DFT results

## rhombohedral SrPbF6 (R-3, #148)
HSE results
calculated band gap: 5.03 eV

## hexagonal KAgSe (P-6m2, #187)
DD-RSH-CAM with spin-orbit coupling results
calculated band gap: 1.30 eV

## LiReO2F4 (C2221)
HSE results
calculated band gap: 4.74 eV

## cubic Cu6TaNbSe8 (F-43m, #216)
HSE results
calculated band gap: 2.37 eV

## rhombohedral PbSnO3 (R3c, #161)
HSE results
calculated band gap: 2.80 eV
observed: PbSnO3 (Fd-3m): band gap = 2.8 eV (powder, UV-vis diffuse reflectance)

## β-tridymite-type BeF2 (P63/mmc, #194)
HSE results
calculated band gap: 9.92 eV

## tetragonal LaAuBi2 (P4/nmm, #129)
HSE results
calculated band gap: 0.00 eV

## tetragonal Mn2CoH5Se (I4mm, #107)
r2SCAN+rVV10 results
calculated band gap: 0.84 eV